Calculated properties

Formula, Symmetry, Case, Functional, Remark, Result, observed
CNa, "I41/acd, tetragonal", -, evGW0@r2SCAN, -, calculated band gap 6.26 eV, -
ScTe4Y, "C2/m, monoclinic", -, r2SCAN meta-GGA, -, calculated band gap 0.00 eV, -
La2NiO4, I4/mmm, +3% uniaxial strain along [001], DFT (PBEsol), not the ground state; doubtful, mean atomic volume 13.0 Å³ per atom, unstrained La2NiO4 (I4/mmm): volume = 13.61 Å³/atom (diffraction)
CoGaNi2, "P4/mmm, tetragonal", -, vdW-DF-C09, -, density of states N(E) averaged over approximately EF ± 0.2 eV 1.114 states/eV per atom; avg. Fermi velocity vF 2.069 10⁵ m/s; near-EF spin polarization -63.07 %; largest local magnetic moment (spin contribution) 1.160 Bohr magnetons, -
PbHfS3, Pm-3m, -, HSE06 hybrid DFT, -, calculated band gap 1.38 eV, -
AlGa3P4, P3m1, -, DFT (PBEsol), -, mean atomic volume 20.2 Å³ per atom, -
Fe4Ge2IrNi, "P-4m2, tetragonal", -, PBEsol+DMFT, -, largest persistent d-electron local moment in the paramagnet 2.405 Bohr magnetons; largest unscreened (instantaneous) d-shell local moment 2.647 Bohr magnetons, -
HfSTe, "F-43m, cubic", -, DFT (PBEsol), -, VRH shear modulus G 19.33 GPa; Young's modulus (Voigt–Reuss–Hill average) 49.79 GPa; C11 61.51 GPa; C12 27.84 GPa; C44 21.21 GPa; Poisson's ratio (Voigt–Reuss–Hill average) 0.288, -
AlGa4P3Sb2, "Imm2, orthorhombic", -, PET-MAD-S 1.6 (machine-learned potential), -, bulk modulus 66 GPa, -
Mg2O6SbY, "R3, rhombohedral", -, DFT (PBEsol), -, mean atomic volume 11.7 Å³ per atom, -
Ca6Sc2O, Fm-3m, -, DFT (PBEsol), -, minimum optical phonon frequency ω_min at the Γ point (imaginary modes negative) 73.81 cm-1, -
IrSbSe, P21/c, -, PET-MAD-S 1.6 (machine-learned potential), -, formation energy from the elements -0.53 eV per atom, -
Bi3O9RuSc2, "P-3m1, trigonal", -, r2SCAN meta-GGA, -, mean atomic volume 13.2 Å³ per atom, -
AgLuO2, "P63/mmc, hexagonal", +3.38% shear deformation between [0001] and [1-100], HSE06 hybrid DFT, -, calculated minimum direct energy gap 4.002 eV; strain-induced change in total energy 0.660 meV atom⁻¹; shear stress component 0.385 GPa, -
MnSi, Pm-3m, -, r2SCAN meta-GGA, -, mean atomic volume 10.6 Å³ per atom, MnSi (P213): volume = 11.82 Å³/atom (diffraction)
MgCdZnHgS4, Pmm2, -, DD-RSH-CAM, -, calculated band gap 2.58 eV, -
GaRu2Sc3, "P4/mmm, tetragonal", -, HSE06 hybrid DFT, -, C33 180.2 GPa; C44 67.64 GPa; Poisson's ratio (Voigt–Reuss–Hill average) 0.272; longitudinal wave speed cL in a polycrystal 5.697 km s⁻¹; isotropic aggregate VS 3.187 km s⁻¹; θD from elastic constants 409.7 K, -
C2H4Se2, "Pna21, orthorhombic", -, r2SCAN+D3(BJ), -, mean atomic volume 15.2 Å³ per atom, -
Cr3GaHfSe8, R3m, spins up-up-down, HSE06 hybrid DFT, -, calculated band gap 0.86 eV, -
Co3Ga6Ni2Rh, "I4/mmm, tetragonal", -, MACE-MPA-0 (machine-learned potential), without LO-TO splitting, top zone-centre optical mode 236 cm-1, -
Cu9GeHg2, "P4/mmm, tetragonal", -, WC, -, formation energy from the elements -0.01 eV per atom, -
Li2NbF6, P-31m, -, r2SCAN meta-GGA, -, bulk modulus 66 GPa, -
Mg4CuGa, I422, -, PET-OMAD-S (machine-learned potential), -, mean atomic volume 18.7 Å³ per atom, -
Co5NbW4, "P4/mmm, tetragonal", -, HSE06 hybrid DFT, -, mean atomic volume 13.1 Å³ per atom, -
CO2, "Pbcn, orthorhombic", under biaxial strain of -1.5% in the (100) plane, HSE06+D3, without LO-TO splitting, top zone-centre optical mode 2466 cm-1, "CO2 (alpha-CO2 (cubic), Pa-3): highest zone-centre phonon = 2344 cm⁻¹ (film, 65 K, infrared transmission spectroscopy)"
Al7As4Sb3, "R3, rhombohedral", -, DFT-LDA, -, formation energy from the elements -0.34 eV per atom, -
Li3NbO4, "I4/mmm, tetragonal", -, DFT (PBEsol), -, lattice parameter a 4.097 Å; cell length c 8.436 Å; crystal density 4.168 g cm⁻³; mean nearest-neighbor separation 2.000 Å, -
BaMgO8SSe, "R3, rhombohedral", at 7.5 GPa, DD-RSH-CAM, -, calculated minimum direct energy gap 9.405 eV, -
CoMn2NbO6, "P1, triclinic", -, HSE06 hybrid DFT, -, bulk modulus 154 GPa, -
FeNi4Pt3, "Immm, orthorhombic", -, MS-B86bl, -, density of states N(E) averaged over approximately EF ± 0.2 eV 0.837 states/eV per atom; near-EF spin polarization -68.28 %; largest local magnetic moment (spin contribution) 3.270 Bohr magnetons, -
MoSSe3W, "Pm, monoclinic", "+1.6% [010] uniaxial strain, lateral dimensions fixed", GFN1-xTB (tight binding), doubtful: it relaxed to a cell whose proportions differ from the given one's by over 8%, calculated minimum direct energy gap 1.446 eV, -
Pt2S2SeTe, P1, Cm order with 54% unlike pairs, rev-vdW-DF2, -, density of states N(E) averaged over approximately EF ± 0.4 eV 0.289 states/eV per atom; ΔE relative to the Cm ordered structure (46% unlike pairs) -6.697 meV atom⁻¹, -